Calculated properties

DFT-PBEsol run on LaAgO2 in R-3m, no. 166, uniaxially strained by -2% along [0001] finished: mean atomic volume = 19 A^3/atom
DFT-HSE06 run on Ga4Al2P3Sb3 in Pmm2, no. 25 (remark: doubtful: the step to a band edge, which was taken from another method's bands, may not hold here) finished: theoretical bandgap = 0.9 eV
PBE+D3(BJ) run on NaSb2NbO6 in P4mm, no. 99, under 2 GPa finished: mean atomic volume = 14 A^3/atom
MACE-MPA-0 (machine-learned potential) run on rock-salt CrN in Fm-3m, no. 225 (remark: not the ground state) finished: VRH shear modulus G = 37.49 GPa, aggregate Young's modulus Y (VRH) = 103.6 GPa, elastic stiffness c11 = 319.8 GPa, elastic stiffness c12 = 58.01 GPa, elastic stiffness c44 = 10.36 GPa, Poisson's ratio from the Hill-averaged bulk and shear moduli = 0.381; vs experiment: Young's modulus = 400 GPa (B1-NaCl); CrN (Fm-3m): C11 = 540 GPa (film, X-ray diffraction strain analysis of a polycrystalline coating), Poisson's ratio = 0.22 (film)
PET-MAD-S 1.6 (machine-learned potential) run on CoNi3Si8 in Cmmm, +1.6% uniaxial strain along [010] finished: strain energy = 1.802 meV/atom, σ (uniaxial, tension positive) = 2.802 GPa
DFT-PBE run on CsLiTa2O6 in Amm2, no. 38, lattice parameters set to RbLiTa2O6 values finished: ⟨dNN⟩ = 2.023 Å, average Cs-site bond length (12 nearest neighbors) = 2.927 Å
DFT-PBEsol run on LaVZn2 in P4/mmm, no. 123 (remark: not the ground state) finished: Fermi velocity averaged over the Fermi surface = 2.394 10⁵ m/s, DOS spin polarization near EF = 4.80 %, maximum local spin moment = 1.542 μ_B
HSE06@PBE run on W3MoS8 in P-6m2 finished: theoretical lowest direct band-gap energy E_dir = 2.070 eV; vs experiment: Mo0.25W0.75S2 (alloy, P63/mmc): band gap = 2.27 eV (1 layer, 300 K, scanning tunnelling spectroscopy)
DFT-PBEsol run on Hg2BrI in I4mm, +3% biaxial strain in the (110) plane, other dimensions held finished: hole effective mass mh* harmonically averaged over directions = 0.718 mₑ, strain energy = 11.43 meV/atom, average in-plane normal stress (+ tensile, − compressive) = 1.693 GPa
PET-OMat-S (machine-learned potential) run on Sc2YN3 in P-3m1, no. 164 finished: formation energy = -1.9 eV/atom
PET-MAD-S 1.6 (machine-learned potential) run on Sc3GaC in Pm-3m, no. 221 finished: incompressibility = 109 GPa
DFT-PBEsol run on PtS2, sheet, isotropic in-plane strain of +1% finished: conduction band minimum below the vacuum level = 4.6 eV
DFT-PBEsol run on Pt7Au in Fm-3m finished: Poisson's ratio from the Hill-averaged bulk and shear moduli = 0.389, longitudinal wave speed cL in a polycrystal = 4.110 km s⁻¹, transverse sound velocity vt of the polycrystalline aggregate = 1.749 km s⁻¹, Debye temperature from elastic constants = 237.3 K
DFT-PBEsol run on PbTiO2S in Pmm2, no. 25 finished: formation energy = -1.8 eV/atom
BLYP run on MnZnSe2 in P3m1, no. 156, -2.4% (11-20) biaxial strain finished: maximum local spin moment = 4.285 μ_B, strain energy = 7.669 meV/atom, average in-plane normal stress (+ tensile, − compressive) = -1.873 GPa
DFT-PBEsol run on TiNbN2 in P4/mmm, no. 123, -1.6% (001) biaxial strain finished: density of states N(E) averaged over approximately EF ± 0.2 eV = 0.442 states/eV per atom, Fermi velocity averaged over the Fermi surface = 7.973 10⁵ m/s, strain energy = 12.25 meV/atom, average in-plane normal stress (+ tensile, − compressive) = -12.66 GPa